Simulation summary

Q: What does Boltzmann equation in r2SCAN, with H's mass set to 40 give for BaH2 (Pnma) (temperature: 300, mass of: H, mass: 40.0)?
A: The relative coherence contribution to the lattice thermal conductivity at 300 K (BTE, r2SCAN, one element's mass changed) is 10.00 %, the 4-phonon to total scattering rate ratio τ_4ph⁻¹/τ_tot⁻¹ for heat-carrying modes with one element's mass rescaled (phonon BTE, r2SCAN, 300 K) is 18.0 %, the phonon MFP at 50% κL accumulation at 300 K from the r2SCAN BTE with the atomic mass of one element modified is 6.5 nm, the lattice thermal conductivity along the a axis at 300 K from the Boltzmann transport equation in r2SCAN with the atomic mass of one element changed is 1.79 W m-1 K-1, the κl,b (300 K, BTE, r2SCAN, mass substitution on one element) is 1.84 W m-1 K-1 and the r²SCAN Boltzmann transport lattice thermal conductivity κ_lat along c at 300 K with an artificial mass for one element is 1.88 W m-1 K-1.

Q: What does r²SCAN give for the (111) surface plane of tetragonal Ta2Ge (I4/mcm)?
A: The work function φ is 4.11 eV.

Task: estimate the r2SCAN+rVV10 result for trigonal LaRhTeO6 (P312).
Answer: mass density 6.33 g/cm³, energy relative to competing phases -40 meV/atom and cohesive energy 5.24 eV/atom

Q: What does r²SCAN give for tetragonal CsPO2N2H4 (P43212)?
A: The highest Γ-point phonon frequency without LO–TO splitting is 3473 cm⁻¹, the absolute Raman efficiency of the dominant line in the 700–1400 cm⁻¹ window is 28.6 10⁻⁹ per cm and steradian, the area of the most intense Raman band in the 700–1400 cm⁻¹ range as a percentage of the full-spectrum area is 9 % and the differential Raman cross-section per unit volume summed over all non-LO lines between 700 and 1400 cm⁻¹ is 82.3 10⁻⁹ per cm and steradian.

Q: What does HSE06 give for monoclinic Ba3Si4P6 (P21/m)?
A: The theoretical minimum direct energy gap is 1.08 eV.

Task: estimate the Boltzmann equation in r2SCAN, with Si's mass set to 116.2 result for orthorhombic MgSiAsP (I212121) (temperature: 300, mass of: Si, mass: 116.2).
Answer: relative coherence contribution to the lattice thermal conductivity at 300 K (BTE, r2SCAN, one element's mass changed) 0.51 %, 4-phonon to total scattering rate ratio τ_4ph⁻¹/τ_tot⁻¹ for heat-carrying modes with one element's mass rescaled (phonon BTE, r2SCAN, 300 K) 6.2 %, phonon MFP at 50% κL accumulation at 300 K from the r2SCAN BTE with the atomic mass of one element modified 221.0 nm, lattice thermal conductivity along the a axis at 300 K from the Boltzmann transport equation in r2SCAN with the atomic mass of one element changed 15.62 W m-1 K-1, κl,b (300 K, BTE, r2SCAN, mass substitution on one element) 16.11 W m-1 K-1 and r²SCAN Boltzmann transport lattice thermal conductivity κ_lat along c at 300 K with an artificial mass for one element 16.50 W m-1 K-1

Q: What does HSE06, on the structure from r2SCAN+U, of the electrons alone, at long wavelengths give for HfV2O6 (Pbcn)?
A: The HSE06 refractive index is 2.445 and the HSE06 birefringence is 0.214.

Q: What does r²SCAN give for the (031) surface plane of orthorhombic TlIn2GaTe4 (I222)?
A: The E_surf is 0.21 J/m2.

Q: What does Boltzmann equation in r2SCAN+rVV10 give for chalcopyrite CuGaTe2 (I-42d)?
A: The r2SCAN BTE coherent share of κ_lat at 300 K is 1.23 %, the κL,max/κL,min at 300 K (r2SCAN, BTE) is 1.00, the lattice thermal conductivity along the least conductive direction at 300 K (BTE, r2SCAN) is 13.17 W m-1 K-1, the r2SCAN Boltzmann-equation mean phonon linewidth relative to frequency at 300 K is 1.00 % and the Tr(κL)/3 at 300 K from DFT (r2SCAN) and the Boltzmann transport equation is 13.20 W m-1 K-1.
Experimentally, it has a thermal conductivity of 5.5 W/(m K) (polycrystal, 97% dense, 300 K, absolute steady-state method).

Q: What does r2SCANh give for ZnMoO4 (P2/c)?
A: The high-frequency dielectric constant is 5.05, the frequency of the softest optical mode at the Brillouin-zone center is 91 cm⁻¹ and the maximum phonon frequency ω_max at Γ (with NAC) is 928 cm⁻¹.

Q: What does r2SCAN+U give for CsCuO2 (Cmcm)?
A: The four-phonon contribution to the total scattering rate of heat-carrying phonons at 300 K (BTE, r2SCAN+U) is 17.7 %.

Q: What does r²SCAN give for the (010) surface plane of orthorhombic ZnTiN2 (Pna21)?
A: The E_surf is 1.79 J/m2.

Task: estimate the r²SCAN result for the (10-13) surface plane of trigonal Zr3CN2 (P-3m1).
Answer: E_surf 1.95 J/m2

Q: What does r²SCAN give for orthorhombic Sr3Rh8B6 (Fmmm)?
A: The formation energy per atom is -0.63 eV/atom.

Task: estimate the r²SCAN result for cubic Co2TiGe (Fm-3m).
Answer: shear modulus of elasticity 99 GPa and Young's modulus (Y) 256 GPa

Q: What does r2SCAN+U give for RbMnIO6 (P312)?
A: The MFP above which phonons contribute half of κL at 300 K from the Boltzmann transport equation with r²SCAN+U is 16.2 nm and the four-phonon contribution to the total scattering rate of heat-carrying phonons at 300 K (BTE, r2SCAN+U) is 11.0 %.

Task: estimate the r²SCAN result for orthorhombic Zr3WN6 (Cmc21).
Answer: theoretical VBM–CBM gap 1.98 eV

Q: What does r²SCAN give for HfTa3C4 (R-3m)?
A: The compression modulus is 316 GPa.

Task: estimate the r²SCAN result for hexagonal Hf2CSb (P63/mmc).
Answer: compression modulus 153 GPa

Q: What does HSE06 give for monoclinic NdCuTe2 (P21/c) (remark: 4f levels left out)?
A: The theoretical VBM–CBM gap is 1.17 eV.

Q: What does a photodiode's simulation (drift-diffusion, with HSE06's gap and carriers and r2SCAN+rVV10's spectrum) give for 2H-WSe2 (remark: for evenly absorbed light, since the calculation absorbs none)?
A: The PD bandwidth is 70.65 GHz and the J_sat is 38254.3 A/cm².

Q: What does r²SCAN give for MgAuF5 (P-1)?
A: The net spin moment is 0.00 Bohr magnetons per atom.

Task: estimate the r²SCAN result for MnPt6Cu (Fm-3m).
Answer: saturation magnetization 0.00 T and absolute value of the spin polarization at EF 0.00 %

Task: estimate the r²SCAN result for the (101) surface plane of orthorhombic Mg5NiPt6 (Immm).
Answer: E_surf 1.79 J/m2

Task: estimate the Eliashberg theory (on r2SCAN's linear response, with PBEsol's spin-orbit correction) result for tetragonal BaLaSn (I4/mmm).
Answer: ξ0 (clean limit, r2SCAN + any SOC correction) 216 nm, λ × mean-squared phonon energy from r2SCAN (SOC correction included, if any) 32 meV² and Allen-Dynes logarithmic average frequency ωln (r2SCAN, any SOC correction included) 5.9 meV

Q: What does a thermal average over PBEsol's bands (fitted to HSE06's, with spin-orbit coupling) give for chalcopyrite LiAlTe2?
A: The conduction-band conductivity mass m*σ based on HSE06 band energies is 0.426 m0.

Task: estimate the r2SCAN, for the best-conducting or the mean polarisation result for orthorhombic LaMg4Zn2 (Pnnm).
Answer: first plasmon energy Ep (best-conducting or mean polarisation) 11.39 eV

Q: What does r²SCAN give for cubic YNiSb (F-43m)?
A: The mass density is 7.05 g/cm³, the energy relative to competing phases is -53 meV/atom and the cohesive energy is 4.75 eV/atom.

Task: estimate the HSE06 result for tetragonal Ra4Hf3TiO12 (P4/mmm).
Answer: theoretical band gap including spin-orbit coupling 3.16 eV, mass density 9.61 g/cm³ and energy relative to competing phases 18 meV/atom

Q: What does AMSET (on HSE06's bands) give for rock-salt PbSe (Fm-3m) (wavelength: 850, thickness: 600, diameter: 5, bias: 1.2, gap: HSE06, bands: hse06, shift: 0.11) (remark: with an input set by hand)?
A: The electron mobility in the photodiode is 1054.7 cm² V⁻¹ s⁻¹ and the μh (photodiode) is 954.4 cm² V⁻¹ s⁻¹.

Q: What does r²SCAN give for the (112) surface of NaAu4In2 (I4/mmm)?
A: The E_surf is 0.52 J/m2.

Q: What does r²SCAN give for the (011) surface plane of orthorhombic Sc5Al2O2 (Imma)?
A: The E_surf is 1.16 J/m2.